HgMg2Se3 (P-3m1) was studied in DFT (PBE), where its V/N equals 22.3 Å³/atom.
Within PET-OMat-S (machine-learned potential), FeNiB2 (Amm2) is found to have a V/N of 7.9 Å³/atom.
Cs2TlBiBr6 (I4/mmm) was studied in DFT (PBE), where its V/N equals 44.2 Å³/atom.
Within DFT (PBEsol), Ir2Cu3Al3 (C2/m) is found to have a V/N of 13.0 Å³/atom.
Experiment gives VN (Fm-3m) a volume of 8.82 Å³/atom (293 K, diffraction). VN (Fm-3m) was studied in GFN1-xTB (tight binding), where its V/N equals 8.3 Å³/atom.
In2PAs (Cm) was studied in DFT (PBEsol), where its V/N equals 26.8 Å³/atom.
TcN (Pm-3m) (under 6 GPa) was studied in MACE-MPA-0 (machine-learned potential), where its V/N equals 10.8 Å³/atom.
Measurements on GeO2 (P42/mnm) find a volume of 9.20 Å³/atom (diffraction). α-cristobalite GeO2 was studied in MACE-MPA-0 (machine-learned potential), where its V/N equals 16.1 Å³/atom.
Within DFT (PBE), PtNiGe2 (Pmc2_1) is found to have a V/N of 15.3 Å³/atom.
Within MACE-MPA-0 (machine-learned potential), CSiO4 (I-4) is found to have a V/N of 10.8 Å³/atom.
Within PET-OMAD-S (machine-learned potential), Ga3AlN4 (Pmc2_1) (+3% uniaxial deformation along [100]) is found to have a V/N of 11.3 Å³/atom.
Within DFT (PBE), La4NiOS6 (P6_3mc) is found to have a V/N of 22.0 Å³/atom.
Mg7Ti (P-6m2) (biaxially strained by -0.75% in the (0001) plane) was studied in DFT (PBE), where its V/N equals 21.7 Å³/atom.
Within DFT (PBE), WMoO6 (Amm2) is found to have a V/N of 14.5 Å³/atom.
InAlSb2 (R3m) was studied in DFT-LDA, where its V/N equals 31.0 Å³/atom.
PtCoSi2 (Pmc2_1) was studied in PET-OMat-S (machine-learned potential), where its V/N equals 13.5 Å³/atom.
In the lab, unstrained CuI (P63mc) shows a volume of 28.51 Å³/atom (diffraction). Within WC, wurtzite CuI (P63mc) (-0.8% uniaxial strain along [0001]) is found to have a V/N of 26.6 Å³/atom.
Within DFT (PBE), Ag6SiMoO8 (R3) (+0.75% biaxial strain in the (10-10) plane) is found to have a V/N of 15.9 Å³/atom.
Experiment gives PbTiO3 (P4mm) at ambient pressure a volume of 12.68 Å³/atom (298 K, diffraction). PbTiO3 (Pm-3m) (under 5 GPa) was studied in DFT (PBEsol), where its V/N equals 11.7 Å³/atom.
In experiments on PtS2 (P-3m1), the volume is 18.26 Å³/atom (diffraction). Within DFT-LDA, PtS2 (P-3m1) is found to have a V/N of 16.5 Å³/atom.
Measurements on SiC (R3m) find a volume of 10.37 Å³/atom (24-layer polytype, diffraction). 24R-SiC (R3m) was studied in DFT (PBEsol), where its V/N equals 10.4 Å³/atom.
CdGeSi2O7 (C2) was studied in SevenNet-0 (machine-learned potential), where its V/N equals 11.3 Å³/atom.
Within DFT-LDA, HfZrS4 (P-3m1) is found to have a V/N of 20.9 Å³/atom.
Within DFT (PBEsol), RhCo (R-3m) (+2% uniaxial deformation along [1-100]) is found to have a V/N of 12.3 Å³/atom.
In the lab, ZrZn2 (Fd-3m) at ambient pressure shows a volume of 16.86 Å³/atom (diffraction). Within DFT (PBEsol), cubic Laves phase ZrZn2 (under 5 GPa) is found to have a V/N of 15.5 Å³/atom.
Experiment gives Pt2Si (I4/mmm) at ambient pressure a volume of 15.49 Å³/atom (diffraction). Within DFT (PBE), Pt2Si (P6_3/mmc) (under 3 GPa) is found to have a V/N of 14.9 Å³/atom.
Fe2CoPt (Pmm2) (biaxially strained by +1.6% in the (001) plane) was studied in DFT (PBE), where its V/N equals 12.9 Å³/atom.
BaSnHf2O6 (Pmm2) (+0.8% biaxial strain in the (001) plane) was studied in DFT (PBEsol), where its V/N equals 14.3 Å³/atom.
MgHgS2 (P-4m2) was studied in PET-MAD-S 1.6 (machine-learned potential), where its V/N equals 24.3 Å³/atom.
Within DFT-LDA, SnWO5 (Pmn2_1) is found to have a V/N of 13.9 Å³/atom.
Within BLYP, MgZnO2 (R-3m) is found to have a V/N of 10.2 Å³/atom.
Within DFT (PBEsol), HfTiNbN3 (P-3m1) (-3% uniaxial deformation along [0001]) is found to have a V/N of 10.3 Å³/atom.